F3K (R-3m) by r²SCAN (remark: doubtful) -> average electron effective mass 2.86 m₀
NbPt2 (Fd-3m), on the lattice of NbCo2 by HSE12 -> wavenumber of the lowest-lying optical phonon at the Brillouin zone centre (negative if imaginary) -102.0 cm^-1
O3SrZr (P21/m) by r²SCAN+D3(BJ)-ATM -> V/N 18.5 Å³ per atom; vs experiment: O3SrZr (Pnma): volume 13.79 Å³/atom (diffraction)
L21 GaNi2Ta by LDA -> density of states N(E) averaged over approximately E_F ± 0.2 eV 0.524 states/eV per atom, mean carrier speed at the Fermi energy 3.752 10⁵ m/s
Ga2LaSc (P4/mmm), +1% uniaxial strain along [001] by PET-MAD-S 1.6 (machine-learned potential) -> V/N 22.4 Å³ per atom
baddeleyite (O2Zr) by HSE06+BSE -> lowest direct exciton binding energy 0.455 eV, E_X (lowest bright state) 4.766 eV, n_BSE(589 nm) 2.284; vs experiment: refractive index 2.2 (baddeleyite, at 589 nm)
Ca2Zn2SeTe3 (Cm) by GGA-PBEsol (remark: doubtful) -> mean electronic dielectric constant ε_∞ 7.952, mean long-wavelength refractive index 2.820
Cr3Ga (Fm-3m) by r²SCAN (remark: without LO-TO splitting) -> ω_max(Γ) 268 cm^-1
GeSe4Sn (P-42c) by GGA-PBEsol -> second-order elastic constant C13 23.95 GPa, second-order elastic constant C33 34.78 GPa, second-order elastic constant C44 18.47 GPa, isotropic Poisson ratio (VRH) 0.318, polycrystalline longitudinal sound velocity 2.588 km s⁻¹, isotropic aggregate V_S 1.337 km s⁻¹
Hf2Mo (Cmcm), +2% uniaxial strain along [010] by PBEsol+DMFT -> largest local d moment surviving at long times in the paramagnet 0.164 μ_B, largest instantaneous d-shell moment m_inst 1.725 μ_B, m*/m_band 1.071
BrIrTe (P3m1), on the lattice of IrTeCl by PET-MAD-S 1.6+D3(BJ) (machine-learned potential) (remark: without LO-TO splitting) -> ω_max(Γ) 232 cm^-1
MoSe6W (C2/m) by GFN1-xTB (tight binding) -> V/N 20.9 Å³ per atom
As2Br2SSe (Pm) by HSE06+D3 -> V/N 26.7 Å³ per atom
As2CaLi4 (R-3m) by GAM (remark: doubtful) -> mean electronic dielectric constant ε_∞ 10.45, mean long-wavelength refractive index 3.233
Mg2HgZnTe2S2 (Fmm2) by r²SCAN -> density ρ 4.803 g/cc, ⟨d_NN⟩ 2.502 Å, unit cell dimension a 8.569 Å, b-axis length 8.661 Å, cell parameter along the c axis 11.81 Å, average distance from S to its 4 nearest neighbors 2.514 Å
Sr2CaPbS4 (P2/m) by PET-OMAD-S (machine-learned potential) -> bulk modulus B 54 GPa
CoPt4Ni (P4/mmm) by LDA (remark: doubtful: it includes the strain energy of another functional's geometry) -> heat of formation -0.06 eV atom⁻¹
As4Ge2HgMg (I-4), +2.4% uniaxial strain along [001] by r²SCAN (remark: without LO-TO splitting) -> ω_max(Γ) 294 cm^-1
GaGeRh2 (Fm-3m), on the lattice of Co2GaGe by GGA-PBEsol -> wavenumber of the lowest-lying optical phonon at the Brillouin zone centre (negative if imaginary) 213.2 cm^-1
Pd5Sn7 (I4mm) by optB88-vdW (remark: doubtful: it includes the strain energy of another functional's geometry) -> heat of formation -0.37 eV atom⁻¹
BiGeTe3 (R-3), +4.5% uniaxial strain along [1-100], other dimensions held by r²SCAN+D3(BJ) -> calculated E_g 0.52 eV
SeSn2 (P63/mmc) by HSE06 -> V/N 26.3 Å³ per atom
LiCl2 (P-1) by GGA-PBEsol -> ε(0) 10.2
AlGa2P2Sb (P3m1), at 1.5 GPa by r²SCAN -> wavenumber of the lowest-lying optical phonon at the Brillouin zone centre (negative if imaginary) 50.36 cm^-1, mean κ_lat (T = 300 K) 24.33 W m-1 K-1, κ_L (⊥ c, 300 K) 28.56 W m-1 K-1, c-axis component of the lattice thermal conductivity tensor at 300 K 15.87 W m-1 K-1, orientation-averaged phonon thermal conductivity at 300 K for isotopically pure material 24.88 W m-1 K-1